Mg2SiGeO6 (space group C2/m) by PET-MAD-S 1.6 (machine-learned potential) => Voigt–Reuss–Hill shear modulus 98.89 GPa, VRH Young's modulus 254.9 GPa, maximum zone-centre phonon frequency ω_max of the modelled cell 786.6 cm-1, enthalpy of mixing ΔH_mix from the Cmcm end members MgSiO3 and MgGeO3 9.809 meV/atom, Poisson's ratio (Voigt–Reuss–Hill average) 0.289, polycrystalline longitudinal elastic wave velocity vl 8.395 km/s
CsRbY2Se4 (space group P-6m2) by PET-OMAD-S (machine-learned potential) => Voigt–Reuss–Hill shear modulus 22.00 GPa, VRH Young's modulus 55.16 GPa, elastic stiffness coefficient c11 64.32 GPa, elastic stiffness coefficient c12 23.07 GPa, elastic stiffness coefficient c13 22.80 GPa, elastic stiffness coefficient c33 70.19 GPa
MgCd4Hg3Se8 (space group P3m1) by PET-MAD-S 1.6+D3(BJ) (machine-learned potential) => Voigt–Reuss–Hill shear modulus 15.12 GPa, VRH Young's modulus 41.19 GPa, elastic stiffness coefficient c11 70.99 GPa, elastic stiffness coefficient c12 41.32 GPa, elastic stiffness coefficient c13 35.92 GPa, elastic stiffness coefficient c33 79.41 GPa
ScCuSe2 (space group P-3m1, trigonal) by DFT-PBEsol => Voigt–Reuss–Hill shear modulus 35.48 GPa, VRH Young's modulus 93.79 GPa, elastic stiffness coefficient c11 138.0 GPa, elastic stiffness coefficient c12 57.55 GPa, elastic stiffness coefficient c13 59.57 GPa, elastic stiffness coefficient c33 163.0 GPa
B2 ScIr (space group Pm-3m) by DFT-r2SCAN => Voigt–Reuss–Hill shear modulus 58.06 GPa, VRH Young's modulus 157.3 GPa, elastic stiffness coefficient c11 220.2 GPa, elastic stiffness coefficient c12 161.1 GPa, elastic stiffness coefficient c44 91.04 GPa, Poisson's ratio (Voigt–Reuss–Hill average) 0.355
CdZn4S3Te2 (space group R3m, rhombohedral) by Stillinger-Weber (force field) => Voigt–Reuss–Hill shear modulus 35.94 GPa, VRH Young's modulus 95.22 GPa, elastic stiffness coefficient c11 161.3 GPa, elastic stiffness coefficient c12 76.51 GPa, elastic stiffness coefficient c13 56.71 GPa, elastic stiffness coefficient c33 124.9 GPa
SrCaAl4O8 (space group Pm, monoclinic) by rigid-ion Morse (force field) => Voigt–Reuss–Hill shear modulus 70.17 GPa, VRH Young's modulus 184.0 GPa, maximum zone-centre phonon frequency ω_max of the modelled cell 830.0 cm-1, enthalpy of mixing ΔH_mix from the P21/m end members CaAl2O4 and SrAl2O4 10.32 meV/atom, Poisson's ratio (Voigt–Reuss–Hill average) 0.311, polycrystalline longitudinal elastic wave velocity vl 7.958 km/s
RbLi2BN2 (space group I4/mmm) by PET-OMAD-S+D3(BJ) (machine-learned potential) => Voigt–Reuss–Hill shear modulus 26.86 GPa, VRH Young's modulus 70.71 GPa, elastic stiffness coefficient c11 89.26 GPa, elastic stiffness coefficient c12 72.90 GPa, elastic stiffness coefficient c13 37.18 GPa, elastic stiffness coefficient c33 106.0 GPa
VIr2Ni2 (space group C2/m, monoclinic) by PET-OMat-S (machine-learned potential) => Voigt–Reuss–Hill shear modulus 116.1 GPa, VRH Young's modulus 302.4 GPa, Poisson's ratio (Voigt–Reuss–Hill average) 0.302, polycrystalline longitudinal elastic wave velocity vl 5.338 km/s, aggregate shear-wave velocity VS 2.842 km/s, elastic Debye temperature θD 404.5 K
K2TiTeO6 (space group Fm-3m, cubic) by DFT-PBEsol => Voigt–Reuss–Hill shear modulus 117.3 GPa, VRH Young's modulus 284.9 GPa, elastic stiffness coefficient c11 337.9 GPa, elastic stiffness coefficient c12 79.88 GPa, elastic stiffness coefficient c44 110.2 GPa, Poisson's ratio (Voigt–Reuss–Hill average) 0.214
LiAgZnBr4 (space group I-4, tetragonal) by DFT-PBEsol => Voigt–Reuss–Hill shear modulus 5.88 GPa, VRH Young's modulus 15.62 GPa, elastic stiffness coefficient c11 21.75 GPa, elastic stiffness coefficient c12 15.70 GPa, elastic stiffness coefficient c13 11.81 GPa, elastic stiffness coefficient c33 17.60 GPa
YHfB4 (space group Immm, orthorhombic) by SevenNet-0 (machine-learned potential) => Voigt–Reuss–Hill shear modulus 115.3 GPa, VRH Young's modulus 289.9 GPa, Poisson's ratio (Voigt–Reuss–Hill average) 0.257, polycrystalline longitudinal elastic wave velocity vl 6.682 km/s, aggregate shear-wave velocity VS 3.821 km/s, elastic Debye temperature θD 570.3 K
HfV5 (space group P-3m1, trigonal) by PET-MAD-S 1.6 (machine-learned potential) => Voigt–Reuss–Hill shear modulus 17.85 GPa, VRH Young's modulus 51.15 GPa, elastic stiffness coefficient c11 153.2 GPa, elastic stiffness coefficient c12 135.2 GPa, elastic stiffness coefficient c13 96.29 GPa, elastic stiffness coefficient c33 183.2 GPa
LiSr2NS (space group P4/mmm, tetragonal) by SevenNet-l3i5 (machine-learned potential) => Voigt–Reuss–Hill shear modulus 29.51 GPa, VRH Young's modulus 74.20 GPa, elastic stiffness coefficient c11 106.5 GPa, elastic stiffness coefficient c12 37.61 GPa, elastic stiffness coefficient c13 20.23 GPa, elastic stiffness coefficient c33 93.03 GPa
Hg4SSe2Te (space group P3m1, trigonal) by Stillinger-Weber (force field) => Voigt–Reuss–Hill shear modulus 17.26 GPa, VRH Young's modulus 46.53 GPa, elastic stiffness coefficient c11 72.63 GPa, elastic stiffness coefficient c12 40.03 GPa, elastic stiffness coefficient c13 37.76 GPa, elastic stiffness coefficient c33 82.33 GPa
CaMgSe2 (space group P4/mmm, tetragonal) by MACE-MPA-0 (machine-learned potential) => Voigt–Reuss–Hill shear modulus 33.96 GPa, VRH Young's modulus 84.08 GPa, elastic stiffness coefficient c11 99.18 GPa, elastic stiffness coefficient c12 33.21 GPa, elastic stiffness coefficient c13 28.12 GPa, elastic stiffness coefficient c33 103.8 GPa
Ti4W (space group I4/m, tetragonal) by SevenNet-l3i5 (machine-learned potential) => Voigt–Reuss–Hill shear modulus 23.62 GPa, VRH Young's modulus 67.17 GPa, elastic stiffness coefficient c11 168.3 GPa, elastic stiffness coefficient c12 128.1 GPa, elastic stiffness coefficient c13 128.1 GPa, elastic stiffness coefficient c33 185.9 GPa
RbAgSiF6 (space group P312) by PET-MAD-S 1.6 (machine-learned potential) => Voigt–Reuss–Hill shear modulus 7.34 GPa, VRH Young's modulus 20.24 GPa, elastic stiffness coefficient c11 57.61 GPa, elastic stiffness coefficient c12 48.49 GPa, elastic stiffness coefficient c13 16.37 GPa, elastic stiffness coefficient c33 23.23 GPa
BaSrZnSb2 (space group Cmc21) by PET-OMat-S (machine-learned potential) => Voigt–Reuss–Hill shear modulus 17.57 GPa, VRH Young's modulus 44.44 GPa, Poisson's ratio (Voigt–Reuss–Hill average) 0.265, polycrystalline longitudinal elastic wave velocity vl 3.282 km/s, aggregate shear-wave velocity VS 1.856 km/s, elastic Debye temperature θD 188.3 K
NiRhCo8 (space group P4/m, tetragonal) by SevenNet-0 (machine-learned potential) => Voigt–Reuss–Hill shear modulus 61.54 GPa, VRH Young's modulus 166.7 GPa, maximum zone-centre phonon frequency ω_max of the modelled cell 246.7 cm-1, enthalpy of mixing ΔH_mix from the I4/m end members RhCo4 and NiCo4 6.255 meV/atom, Poisson's ratio (Voigt–Reuss–Hill average) 0.355, polycrystalline longitudinal elastic wave velocity vl 5.393 km/s
Y2Sc3In2N7 (space group R3m, rhombohedral) by PET-OMat-S (machine-learned potential) => Voigt–Reuss–Hill shear modulus 100.7 GPa, VRH Young's modulus 252.1 GPa, elastic stiffness coefficient c11 329.4 GPa, elastic stiffness coefficient c12 101.5 GPa, elastic stiffness coefficient c13 84.62 GPa, elastic stiffness coefficient c33 323.2 GPa
CsClF6 (space group R-3m, rhombohedral) by DFT (LDA) => Voigt–Reuss–Hill shear modulus 7.78 GPa, VRH Young's modulus 20.91 GPa, elastic stiffness coefficient c11 35.70 GPa, elastic stiffness coefficient c12 13.81 GPa, elastic stiffness coefficient c13 17.33 GPa
BeCd4S4Se (space group R3m) by MACE-MPA-0 (machine-learned potential) => Voigt–Reuss–Hill shear modulus 12.56 GPa, VRH Young's modulus 34.90 GPa, elastic stiffness coefficient c11 64.55 GPa, elastic stiffness coefficient c12 46.09 GPa, elastic stiffness coefficient c13 37.65 GPa, elastic stiffness coefficient c33 109.1 GPa
tin(IV) oxide (SnO2) (space group Fddd, orthorhombic) by DFT-PBEsol => Voigt–Reuss–Hill shear modulus 50.01 GPa, VRH Young's modulus 135.2 GPa, elastic stiffness coefficient c11 292.0 GPa, elastic stiffness coefficient c12 71.74 GPa, elastic stiffness coefficient c13 113.3 GPa, elastic stiffness coefficient c33 199.3 GPa; vs experiment: SnO2 (P42/mnm): Young's modulus = 262 GPa (single crystal, Voigt-Reuss-Hill average of ultrasonic elastic constants); SnO2 (cassiterite (rutile structure), P42/mnm): shear modulus = 101.8 GPa (298 K, isotropic average)